Q: What does DFT-PBEsol give for Cr2Ir (space group No. 63) (remark: without LO-TO splitting)?
A: The top zone-centre optical mode is 273 cm^-1.

Q: What does PET-OMat-S (machine-learned potential) give for ordered Sn0.2Ge0.1Si0.7 (space group No. 44) (remark: without LO-TO splitting)?
A: The top zone-centre optical mode is 459 cm^-1.

Task: estimate the PET-OMat-S (machine-learned potential) result for ordered Cs0.2Na0.8Cl (space group No. 71) (remark: without LO-TO splitting).
Answer: top zone-centre optical mode 217 cm^-1

Task: estimate the SevenNet-l3i5+D3(BJ) (machine-learned potential) result for Sc4Se3SCl4 (space group No. 42) ((001)-plane biaxial strain: +2%) (remark: without LO-TO splitting).
Answer: top zone-centre optical mode 306 cm^-1

Q: What does DFT-PBEsol give for Sc2AlN3 (space group No. 12) (remark: without LO-TO splitting)?
A: The top zone-centre optical mode is 737 cm^-1.

Q: What does DFT-r2SCAN give for Mg2PbSnS4 (space group No. 10) (remark: without LO-TO splitting)?
A: The top zone-centre optical mode is 273 cm^-1.

Task: estimate the DFT (LDA) result for Pb2STe (space group R-3m) (at 2 GPa) (remark: without LO-TO splitting).
Answer: top zone-centre optical mode 182 cm^-1

Task: estimate the DFT-HSE06 result for IrGaGe (space group No. 216) (using the CoGaGe cell parameters) (remark: without LO-TO splitting).
Answer: top zone-centre optical mode 250 cm^-1

Q: What does DFT-PBEsol give for BeZn3Se2Te2 (space group Pmm2) (at 3 GPa) (remark: without LO-TO splitting)?
A: The top zone-centre optical mode is 498 cm^-1.

Q: What does DFT-r2SCAN give for MoAu2Cu (space group No. 123) (remark: without LO-TO splitting)?
A: The top zone-centre optical mode is 195 cm^-1.

Q: What does r2SCAN+D3(BJ) give for BiSBr (space group No. 11) (remark: without LO-TO splitting)?
A: The top zone-centre optical mode is 266 cm^-1.
In experiments on BiSBr (Pnma), the highest zone-centre phonon is 287 cm⁻¹ (at room temperature, by Raman spectroscopy, on crystals).

Task: estimate the DFT-r2SCAN result for TiHfSb (space group No. 139) (using the TiTaSb cell parameters) (remark: without LO-TO splitting).
Answer: top zone-centre optical mode 259 cm^-1

Task: estimate the DFT-PBEsol result for Ag4Zn2Al (space group No. 139) (remark: without LO-TO splitting).
Answer: top zone-centre optical mode 273 cm^-1

Task: estimate the DFT-PBEsol result for GaAl3N4 (space group P3m1) (-1.2% uniaxial strain along [0001]) (remark: without LO-TO splitting).
Answer: top zone-centre optical mode 814 cm^-1

Q: What does PET-OMat-S (machine-learned potential) give for In5As2Sb3 (space group Imm2) (remark: without LO-TO splitting)?
A: The top zone-centre optical mode is 198 cm^-1.

Q: What does DFT-r2SCAN give for SrSe (space group No. 194) (remark: without LO-TO splitting)?
A: The top zone-centre optical mode is 184 cm^-1.

Task: estimate the DFT-HSE06 result for LaZn2Al2 (space group P4/mmm) (on the lattice of SrZn2Al2) (remark: without LO-TO splitting).
Answer: top zone-centre optical mode 276 cm^-1

Q: What does DFT-PBEsol give for ordered Sn0.125Si0.875 (space group No. 38) (remark: without LO-TO splitting)?
A: The top zone-centre optical mode is 486 cm^-1.

Task: estimate the DFT-r2SCAN result for NbNi3 (space group No. 59) (+2% [010] uniaxial strain) (remark: without LO-TO splitting).
Answer: top zone-centre optical mode 264 cm^-1

Q: What does DFT-r2SCAN give for RbTlSe (space group R3m) (on the lattice of RbTlS) (remark: without LO-TO splitting)?
A: The top zone-centre optical mode is 150 cm^-1.

Task: estimate the HISS+SOC result for K2Ca2SbBi (space group No. 99) (remark: without LO-TO splitting).
Answer: top zone-centre optical mode 200 cm^-1

Q: What does WC give for Sc2C (space group No. 164) ((0001)-plane biaxial strain: -1%) (remark: without LO-TO splitting)?
A: The top zone-centre optical mode is 488 cm^-1.

Q: What does rVV10 give for Pb2MgI6 (space group P-31m) (remark: without LO-TO splitting)?
A: The top zone-centre optical mode is 175 cm^-1.

Task: estimate the DFT-HSE06 result for Ag2CoSn (space group No. 194) (using the Mg2CoSn cell parameters) (remark: doubtful: the run may have ended in a false, metastable or unconverged electronic or spin state; without LO-TO splitting).
Answer: top zone-centre optical mode 235 cm^-1